Q: What does DFT (PBE) give for monoclinic gallium oxide (+1% biaxial strain in the (001) plane)?
A: The volume is 11.2 Å³/atom.
In experiments on unstrained Ga2O3 (C2/m), the volume is 10.44 Å³/atom (273 K, diffraction).

Q: What does DFT (PBEsol) give for intermetallic PdNiAu2Sn4 in P-3m1 (+2.4% biaxial strain in the (0001) plane)?
A: The volume is 20.5 Å³/atom.

Task: estimate the DFT (PBE) result for TiVO3 (titanium vanadium oxide) in R-3 (-1% biaxial strain in the (11-20) plane).
Answer: volume 10.3 Å³/atom

Task: estimate the HSE06 hybrid DFT result for InAlN2 in P3m1.
Answer: calculated band gap 1.25 eV
When Al0.5In0.5N (alloy, wurtzite, P63mc) is measured, the optical gap is 2.56 eV (film, sputtered on sapphire, degenerate n-type 10^20-10^21 cm-3, Burstein-Moss shifted).

Q: What does AM05 give for coesite (silica) (-4.5% biaxial strain in the (001) plane)?
A: The calculated band gap is 6.01 eV.
When unstrained SiO2 (amorphous, fused silica) is measured, the band gap is 9.0 eV (298 K).

Q: What does DFT (PBE) give for Mg2CdHgTe4 in Cm (+2% biaxial strain in the (010) plane, other dimensions held)?
A: The mean distance to the nearest neighbour is 2.867 Å, the shortest distance from Hg to its first shell of neighbours is 2.905 Å and the longest distance from Hg to its first shell of neighbours is 2.928 Å.

Task: estimate the SCAN result for HfTaNbSi6 (hafnium tantalum niobium silicide) in P2 (remark: doubtful: it includes the strain energy of another functional's geometry).
Answer: formation energy -0.47 eV/atom

Q: What does DFT (PBEsol) give for MgZnO2 (magnesium zinc oxide) in P-3m1 (+1.2% uniaxial strain along [11-20])?
A: The mean electron effective mass is 0.30 m_e.

Q: What does DFT (PBE) give for HgP2 (mercury phosphide) in P43212 (remark: doubtful: it includes the strain energy of another functional's geometry)?
A: The formation energy is 0.00 eV/atom.

Q: What does DFT-LDA give for CuInTe2 in P4/mmm?
A: The density is 7.615 g/cm³, the mean distance to the nearest neighbour is 2.848 Å, the lattice constant a is 4.074 Å, the lattice constant c is 5.696 Å and the shortest distance from Cu to another atom is 2.848 Å.
In the lab, CuInTe2 (chalcopyrite, I-42d) shows a density of 6.1 g/cm³.

Task: estimate the HSE06 hybrid DFT result for CuHf in Pm-3m (remark: doubtful).
Answer: net magnetic moment 0.33 μB/atom

Task: estimate the r2SCAN meta-GGA result for Cs2AgYCl6 (cesium silver yttrium chloride) in Fm-3m.
Answer: hole mass (harmonic mean over directions) 0.926 m_e

Q: What does PW91 give for VB2 (vanadium diboride) in P63/mmc (remark: doubtful: it includes the strain energy of another functional's geometry)?
A: The formation energy is -0.64 eV/atom.
As measured, VB2 (hexagonal, P6/mmm) has a formation enthalpy of -203.9 kJ/mol.

Task: estimate the DFT (PBE) result for Pb3Si5 (lead silicide) in P3m1.
Answer: formation energy 0.30 eV/atom

Q: What does rev-vdW-DF2 give for ZnGe2HfO5 in P3m1?
A: The formation energy is -1.89 eV/atom.

Q: What does rev-vdW-DF2 give for NbSi3C2Ge2 in P3m1 (at 6 GPa)?
A: The volume is 14.2 Å³/atom.

Q: What does r2SCAN meta-GGA give for Na2MoSe4 in P-62m (remark: doubtful: it includes the strain energy of another functional's geometry)?
A: The formation energy is -0.67 eV/atom.

Task: estimate the SevenNet-0 (machine-learned potential) result for Cs2CdSnBr5Cl in Amm2.
Answer: volume 37.4 Å³/atom

Q: What does r2SCAN meta-GGA give for SrAl2B2O7 in R32?
A: The density is 2.726 g/cm³, the mean distance to the nearest neighbour is 1.548 Å, the lattice constant a is 4.910 Å, the lattice constant c is 24.09 Å and the mean distance from the Sr site to its 6 nearest neighbours is 2.556 Å.
Experiment gives SrAl2B2O7 (R32) a = 4.904, c = 23.935 Å (diffraction).

Task: estimate the PW91 result for intermetallic MnCo2 in P-3m1 (remark: without LO-TO splitting).
Answer: highest zone-center phonon frequency 301 cm-1

Q: What does AM05 give for Pb3SnTe4 (lead tin telluride) in P4/mmm (+2.4% biaxial strain in the (001) plane)?
A: The calculated band gap is 0.45 eV.

Q: What does DFT (PBEsol) give for Ir3Ga in Pm-3m?
A: The formation energy is -0.03 eV/atom.

Q: What does DFT (PBEsol) give for Tl2OsBr6 (thallium osmium bromide) in Fm-3m (on the lattice of K2OsBr6)?
A: The mean distance to the nearest neighbour is 2.720 Å and the mean distance from the Tl site to its 12 nearest neighbours is 3.609 Å.

Task: estimate the SevenNet-0 (machine-learned potential) result for Cu2ZnSnSe4 in I-42m (+1.6% biaxial strain in the (001) plane).
Answer: energy relative to the unstrained cell 1.899 meV/atom and mean in-plane stress, positive in tension 0.783 GPa